InGa2S4 in Pm, #6; PET-OMat-S (machine-learned potential) (remark: doubtful: it includes the strain energy of another functional's geometry); enthalpy of formation -0.50 eV atom⁻¹
TiMoSi4 in C2/m, (110) surface, 10.1 Å film; HSE06 (remark: doubtful: it includes the strain energy of another functional's geometry); γ_surf 1.55 J m⁻²
2H-WTe2; HISS; calculated maximum bandgap in the neighbourhood of the Fermi energy 1.270 eV; calculated energy gap between occupied and unoccupied states 1.270 eV; vs experimental value: WTe2 (1T', 6-layer polytype): band gap = 0.06 eV (quantum spin Hall monolayer on bilayer graphene/6H-SiC, scanning tunneling spectroscopy)
(0 1 0)-oriented AgCdAlTe3 surface in Cm, #8, 6.6 Å thick; PET-OMat-S (machine-learned potential); γ_surf 0.23 J m⁻²
(11-20)-oriented CoPt3 surface in R-3m, #166, 5.4 Å thick; optB88-vdW; calculated electronic band gap 0.00 eV
(1 1 0)-oriented CaBi surface in P4/mmm, #123, 13.1 Å thick; LDA (remark: doubtful: it includes the strain energy of another functional's geometry); γ_surf 0.60 J m⁻²
(10-10)-oriented Pt3Cu surface in R-3m, #166, 4.7 Å thick; HSE06; work function Φ 5.65 eV
Ti2GaC MAX phase in P63/mmc, #194; optB88-vdW; DOS near EF (about ±0.4 eV) 0.408 states/eV per atom
LaRuIn4, (001) slab, thickness t ≈ 15 Å (ordered-cell indices), Sn substitution at the outermost In sites; MS-PBEl; DOS near EF (about ±0.2 eV) 0.403 states/eV per atom
TaMnFe2Co4As4 in Pm, #6; rMS-RPBEl (remark: doubtful: it includes the strain energy of another functional's geometry); mixing energy relative to MnFeCo2As2 and TaFeCo2As2 in the Pmc21 structure 3.436 meV per atom
CaYTeSe in R3m, (11-20) surface, 4.2 Å film; LDA; work function Φ 3.06 eV
(3 1 1)-oriented Pd3In surface in Pm-3m, #221, 7.2 Å thick; r2SCAN; work function Φ 4.54 eV
(10-10)-oriented In2AlPAs2 surface in P-3m1, #164, 13.4 Å thick; r2SCAN; ⟨dNN⟩ 2.585 angstrom; z_max − z_min of the slab's atomic positions 13.55 angstrom; separation of the closest pair of atoms 2.434 angstrom
YFe2Ge2 in I4/mmm, Al substituting for Fe, 1 in 10; HSE06; DOS near EF (about ±0.4 eV) 0.286 states/eV per atom; spin polarisation near the Fermi level -22.35 %; net spin magnetization integrated over the cell 23.37 Bohr magnetons; largest local spin magnetic moment μ_spin 2.898 Bohr magnetons
Cs2KNiF6 in Fm-3m, Sr substituting for Cs, 1 in 8; HSE06; DOS near EF (about ±0.4 eV) 0.070 states/eV per atom; spin polarisation near the Fermi level -100 %; net spin magnetization integrated over the cell 7 Bohr magnetons; largest local spin magnetic moment μ_spin 2.092 Bohr magnetons
LuZn12 in C2/m, In substituting for Zn (10-fold site), 1 in 24; HSE06; DOS near EF (about ±0.4 eV) 0.189 states/eV per atom
(0 0 1)-oriented Pb3S2Br2 surface in C2/m, #12, 7.6 Å thick; r2SCAN; ionization energy 5.76 eV
FrAgSnCl6 in P312, #149; HISS; c44 5.43 GPa; highest Γ-point phonon frequency of the simulation cell 315.7 cm^-1; Poisson's ratio νH in the Hill approximation 0.358; isotropic aggregate VP 2.333 km/s; isotropic aggregate VS 1.096 km/s; ΘD (elastic) 111.7 K
(0001)-oriented SnNi2Se3 surface in P-3m1, #164, 10.1 Å thick; MACE-MPA-0 (machine-learned potential); γ_surf 0.21 J m⁻²
PbHfO3 in R3c, #161; r2SCAN; calculated maximum bandgap in the neighbourhood of the Fermi energy 3.490 eV; calculated energy gap between occupied and unoccupied states 3.490 eV; vs experimental value: PbHfO3 (perovskite, Pbam): band gap = 3.4 eV (optical measurement)
Y3Ge2 in P4/mbm, #127; SevenNet-l3i5 (machine-learned potential); isotropic shear modulus μ (Hill approximation) 32.45 GPa; Young's modulus E in the Hill approximation 84.48 GPa; c11 121.3 GPa; c12 47.63 GPa; c13 50.68 GPa; c33 100.2 GPa
Ga2PSb in Cm, (010) surface, 6.1 Å film; HSE06; CBM depth below vacuum 4.63 eV
(0001)-oriented Mn surface in R-3m, #166, 9.9 Å thick; vdW-DF-cx; DOS near EF (about ±0.2 eV) 1.284 states/eV per atom
Rh4CoNi4 in I4/mmm, (110) surface, 10.8 Å film; PBEsol (remark: doubtful); magnetic moment per atom 0.78 μB per atom